Simulation summary

At the HSE06+D3(BJ) level, TiMo3S4Te4 (P3m1) shows a computed band gap E_g of 0.00 eV.

According to DFT-LDA, ScAuO₂ (R-3m, No. 166) has a C13 of 131.9 GPa, a C33 of 423.5 GPa, a C44 of 19.41 GPa and a Poisson's ratio (Voigt–Reuss–Hill average) of 0.372.

At the HSE06 hybrid DFT level, CuSb (Fm-3m, No. 225) shows a V/N of 19.7 Å³ per atom.

At the r2SCAN+D3(BJ)+SOC level, Mg₅S₃SeTe (Imm2, No. 44) (+2.25% shear, axes [100] and [010]) shows a strain energy of 0.475 meV/atom and a shear stress component of 0.271 GPa.

According to TM, VFe₄ (I4/mmm, No. 139) (remark: doubtful) has a net magnetization of 1.54 μB per atom.

At the r2SCAN meta-GGA level, Sc₂Zr₂FeRuCo₂ (I4mm, No. 107) ((001) plane strained biaxially by -1.2%) shows a length of lattice vector a of 4.438 Å, a c-axis length of 12.64 Å, a D_calc of 7.297 g cm⁻³, an average distance from each atom to its closest neighbor of 2.709 Å, a d_min(Sc–first shell) of 2.732 Å and a longest Sc bond length in the first coordination shell of 3.175 Å.

At the DD-RSH-CAM level, ZnSeO₄ (I4₁/a, No. 88) shows a computed lowest direct bandgap of 6.615 eV.

At the r2SCAN meta-GGA level, Be₂Pb₂BiSb₃ (C2, No. 5) shows a V/N of 30.0 Å³ per atom.

According to r2SCAN meta-GGA, K₄Cu₄SeS₃ (Imm2, No. 44) ((010) plane strained biaxially by +2.4%) has a lowest Γ-point phonon frequency excluding acoustic modes (imaginary reported as negative) of 59.41 cm-1.

In the lab, unstrained SnNb2O6 (C2/c) shows a band gap of 2.4 eV. According to TASK, SnNb₂O₆ (C2/c, No. 15) ((001) plane strained biaxially by -3%) has a computed band gap E_g of 2.23 eV.

At the TM level, ScAu₂AgGa₂ (P-3m1, No. 164) (cell parameters taken from YAu₂AgGa₂) shows a density of electronic states g(E) within roughly 0.2 eV on either side of the Fermi level of 0.493 states/eV per atom.

According to HSE06 hybrid DFT, Ag₂NaLiZn₂Se₄ (C222, No. 21) has a computed band gap E_g of 1.82 eV.